Computed values

At the PET-OMat-S (machine-learned potential) level, Ba8Sb4OH2 [I4/mmm] (+2.4% biaxial strain in the (001) plane) shows a volume per atom of 36.4 Å3/atom.
According to PET-OMAD-S (machine-learned potential), tetragonal CuInBi [I4mm, tetragonal] (remark: doubtful: it includes the strain energy of another functional's geometry) has a formation energy from the elements of 0.16 eV atom⁻¹.
At the PBE level, rhombohedral Mg2HfGeO6 [R3, rhombohedral] shows a lowest optical phonon frequency at Γ (imaginary shown as negative) of 179.2 cm⁻¹, an average electronic part of the relative permittivity of 3.911, an orientationally averaged refractive index in the long-wavelength limit of 1.978 and a linear birefringence (e-ray index minus o-ray index) of 0.037.
At the r2SCAN level, W3Ge2Si4 [Cm] (at 8 GPa) shows a d_max from Si to its first coordination shell of 2.674 angstrom and a relative volume variation of -3.360 %.
When unstrained CuGa2 (P4/mmm) is measured, the volume is 15.59 Å³/atom (diffraction). At the vdW-DF-cx level, theta-CuGa2 [P4/mmm] (-1.5% biaxial strain in the (001) plane) shows a volume per atom of 15.1 Å3/atom.
According to MACE-MPA-0 (machine-learned potential), trigonal InAl5N5Sb [P3m1, trigonal] (under biaxial strain of -2% in the (0001) plane) has a volume per atom of 13.5 Å3/atom.
Experiment gives ZrO2 (monoclinic, P21/c) a smallest direct gap of 5.3 eV (electron energy loss spectroscopy). According to rSCAN, rutile-type zirconium dioxide has a calculated lowest direct band-gap energy E_dir of 4.149 eV.
At the vdW-DF-C09 level, I2O5 [P21/c] shows an orientationally averaged effective hole mass (harmonic average) of 4.195 m_0.
According to MACE-MPA-0 (machine-learned potential), tetragonal ordered PbZr0.5Ti0.5O3 [P4/mmm, tetragonal] (pressurized to 5 GPa) has a volume per atom of 13.4 Å3/atom.
At the AM05 level, B2 LiMg [Pm-3m, cubic] shows a volume per atom of 20.0 Å3/atom.
According to MACE-MPA-0+D3(BJ) (machine-learned potential), trigonal LaBiAl2O6 [P-3m1, trigonal] has a volume per atom of 13.1 Å3/atom.
According to LDA, trigonal NbMoN2 [P3m1, trigonal] (remark: doubtful: it includes the strain energy of another functional's geometry) has a formation energy from the elements of -0.79 eV atom⁻¹.
At the PBEsol level, trigonal TaW2Mo2C5 [P3m1, trigonal] shows a density of states N(E) averaged over approximately EF ± 0.4 eV of 0.290 states/eV per atom.
At the PBE level, cubic ordered Hf0.5Zr0.5Mo2 [F-43m, cubic] shows a density of states N(E) averaged over approximately EF ± 0.2 eV of 0.548 states/eV per atom.
At the PBEsol level, Ni2PdIn3 [Cmmm] shows a density of states N(E) averaged over approximately EF ± 0.2 eV of 0.493 states/eV per atom.
In the lab, BaS (Fm-3m) shows a volume of 32.58 Å³/atom (diffraction). According to LDA, hexagonal barium sulphide [P6_3/mmc, hexagonal] (initial structure: NiAs type) has a volume per atom of 31.0 Å3/atom.
At the PET-OMAD-S (machine-learned potential) level, orthorhombic ordered W0.75Mo0.25O3 [Pmm2, orthorhombic] (under uniaxial strain of +1.2% in the [010] direction) shows a volume per atom of 14.0 Å3/atom.
At the PET-OMAD-S (machine-learned potential) level, monoclinic Ta5Pt3Si8 [Pm, monoclinic] (under biaxial strain of +0.75% in the (001) plane) shows a total energy per atom referenced to zero strain of 0.994 meV per atom and a half-trace of the in-plane stress tensor (compression negative) of 1.460 GPa.
At the PBEsol level, orthorhombic PtNiGe2 [Pmn2_1, orthorhombic] shows a volume per atom of 14.7 Å3/atom.
At the PBE level, Ni3Sn2Bi2 [Cm] (+2% uniaxial strain along [100]) shows a density of states N(E) averaged over approximately EF ± 0.2 eV of 0.531 states/eV per atom, a total energy per atom referenced to zero strain of 2.175 meV per atom and a uniaxial normal stress (compression negative) of 1.829 GPa.
According to PBEsol, cubic Ba2SnPbO6 [Fm-3m, cubic] (under biaxial strain of +1.6% in the (110) plane) has a density of 7.641 g/cm3, a mean nearest-neighbour distance of 2.249 angstrom, a d_min(O–first shell) of 2.060 angstrom, a d_max from O to its first coordination shell of 2.185 angstrom and a strain perpendicular to the (110) plane of -1.041 %.
At the PBE level, cubic cesium lead triiodide (remark: without LO-TO splitting) shows a maximum zone-center phonon frequency (no LO-TO splitting) of 57 cm⁻¹.
According to HSE06+D3(BJ), trigonal In5AlP6 [P3m1, trigonal] has a calculated lowest direct band-gap energy E_dir of 1.523 eV.
At the PBEsol level, Mn2PdSSe2 [P3m1] shows a volume per atom of 17.1 Å3/atom.
At the PBE level, Al4C2Si [R3m] shows a density of states N(E) averaged over approximately EF ± 0.2 eV of 0.342 states/eV per atom.
According to PET-OMat-S (machine-learned potential), rhombohedral Ni3Cu3In2 [R-3m, rhombohedral] has a C11 of 202.7 GPa, a C12 of 109.5 GPa, a C13 of 93.01 GPa, a C33 of 207.4 GPa and a C44 of 22.81 GPa.
According to PBE, orthorhombic ordered Zr0.375Ti0.625Si [Pmm2, orthorhombic] (pressurized to 6 GPa) has a density of states N(E) averaged over approximately EF ± 0.4 eV of 0.569 states/eV per atom.
According to PBE, BaCaZr2O6 [Pmm2] has an isotropic shear modulus μ (Hill approximation) of 60.20 GPa, a VRH Young's modulus of 155.8 GPa, a Poisson's ratio from the Hill-averaged bulk and shear moduli of 0.294, a longitudinal wave velocity of the polycrystalline aggregate of 6.363 km s⁻¹ and a polycrystalline transverse sound velocity of 3.435 km s⁻¹.
At the PBEsol level, InAlSb2 [Pmn21] (-1.5% biaxial strain in the (100) plane) shows a total energy per atom referenced to zero strain of 4.100 meV per atom and a half-trace of the in-plane stress tensor (compression negative) of -1.372 GPa.
At the r2SCAN+D3(BJ) level, Ge3C [P3m1] shows a volume per atom of 17.0 Å3/atom.
At the PBEsol level, Sc2Al3BN6 [Cm] shows a mean distance d_avg of the 4 nearest atoms from the Sc site of 2.068 angstrom.
According to PBE, monoclinic Zn3Al2Ge3N8 [Pm, monoclinic] (under uniaxial strain of -0.8% in the [100] direction) has a density of states N(E) averaged over approximately EF ± 0.4 eV of 0.138 states/eV per atom.